In3GaSb4 (space group C2), Sn substituting for Sb (site 1 of 2), 1 in 12; r2SCAN meta-GGA; lattice parameter along the a axis 18.28 Å; lattice parameter b 3.194 Å; c 8.136 Å; average distance from the dopant site to its 6 nearest neighbors 3.059 Å; volume change per atom -0.152 %
Sr2CdAs2 (space group Cmc21, no. 36), (100)-oriented surface, 6.6 Å thick layer; r²SCAN+D3(BJ)-ATM; E_vac − E_VBM 3.94 eV
Hf3Ti3TeS5Se6 (space group P31m, no. 157), two dopants in close proximity; HSE06+D3(BJ); theoretical energy of the lowest unoccupied state relative to the highest occupied state 0.046 eV
Hf4Ni4Al2SbAs (space group I-4, no. 82); r2SCAN meta-GGA; formation energy -0.73 eV/atom
Ca2Cr3O8 (space group C2/m); DFT (PBEsol); shortest interatomic distance 1.846 Å
InBr2 (indium dibromide) (space group Pnna, no. 52), lead dopant on an indium site (4-fold site), 1 of 16 replaced; r2SCAN meta-GGA; ΔE_sub 1.36 eV
Zr3V2C5 (space group C2/m, no. 12), germanium dopant on a carbon site (next to 3 V and 3 Zr), 1 of 15 replaced; optB88-vdW; density of states within about 0.4 eV of the Fermi energy 0.341 states/eV per atom
tetragonal strontium titanate, barium dopant on a strontium site, 1 of 8 replaced; DD-RSH-CAM; theoretical widest band gap in the vicinity of the Fermi level 4.153 eV; theoretical energy of the lowest unoccupied state relative to the highest occupied state 4.153 eV; vs measured: undoped SrTiO3 (perovskite, I4/mcm): band gap 3.26 eV (single crystal, 3 K, optical absorption)
Si5Ge4Sn (space group Cm), neutral Sn-on-Ge antisite (next to 2 Ge, 1 Si and 1 Sn), 30-atom cell, from the pure elements; PET-OMat-S (machine-learned potential); defect formation energy 0.37 eV
W4Rh5Zn (space group P4/mmm, no. 123), (101)-oriented surface, 10.9 Å thick layer; HSEsol (remark: doubtful: it includes the strain energy of another functional's geometry); surface energy 3.32 J/m2
Cd4Al3GaBi4Te4 (space group R3m, no. 160); r2SCAN meta-GGA; crystallographic density D_x 6.020 g cm⁻³; average nearest-neighbor distance 2.734 Å; lattice parameter along the a axis 9.085 Å; c 22.54 Å; mean interatomic distance between gallium and its 4 nearest neighbouring atoms 2.744 Å; mean interatomic distance between aluminum and its 4 nearest neighbouring atoms 2.738 Å
Sn2Si3C4Ge (space group Imm2, no. 44), (010)-oriented surface, 5.1 Å thick layer; HSE06 hybrid DFT; theoretical VBM–CBM gap 0.00 eV
Ga6PAs5 (space group P-4m2), neutral P-on-As antisite (site 2 of 3), 24-atom cell; HSE06 hybrid DFT; theoretical widest band gap in the vicinity of the Fermi level 1.612 eV; theoretical energy of the lowest unoccupied state relative to the highest occupied state 1.612 eV
Ti2Ir13Rh (space group P42/mcm, no. 132), middle dopant pair; PET-MAD-S 1.6 (machine-learned potential); defect pairing energy (negative when pairing is favourable) 0.005 eV
B2 VRu, (110)-oriented surface, 6.3 Å thick layer; rVV10 (remark: doubtful: it includes the strain energy of another functional's geometry); surface energy 2.51 J/m2
La2Ru2Ga2C, film with its surfaces parallel to the (100) planes, thickness ≈ 13 Å, indices referred to the ordered cell; WC; work function Φ 3.73 eV
Nb4Pt5Ge5 (space group P1, no. 1), neutral missing niobium atom, 28-atom cell, chemical potentials of the pure elements; SevenNet-0 (machine-learned potential); defect formation energy 1.25 eV
Ti3Mo3PtAl (space group R3), Ga substituting for Al, 1 in 4; PET-OMAD-S (machine-learned potential); ΔE_sub -0.08 eV
Cd4ZnS4Se (space group Imm2, no. 44), (010)-oriented surface, 8.1 Å thick layer; DFT (PBEsol); E_vac − E_VBM 5.81 eV
PtV2Te6, neutral missing tellurium atom (next to 1 Pt and 2 V) in a sheet, 27-atom host supercell; MS-B86bl; work function Φ 4.69 eV
HfZr5NbN7 (space group R3m), neutral Zr vacancy (site 5 of 5), 42-atom cell; r2SCAN meta-GGA; average displacement of first-nearest-neighbor atoms away from the defect site 0.075 Å; largest host-atom relaxation distance 0.092 Å
L12 NbIr3, (311)-oriented surface, 7.0 Å thick layer; r²SCAN+SOC (remark: doubtful: it includes the strain energy of another functional's geometry); surface energy 3.41 J/m2
Pb5S2Se2Te (space group Cm), Sn substituting for Pb (next to 3 S and 3 Se), 1 in 15; r2SCAN meta-GGA; ΔE_sub 0.58 eV
YAlGe (space group I4/mmm); DFT-LDA; density of states within about 0.4 eV of the Fermi energy 0.440 states/eV per atom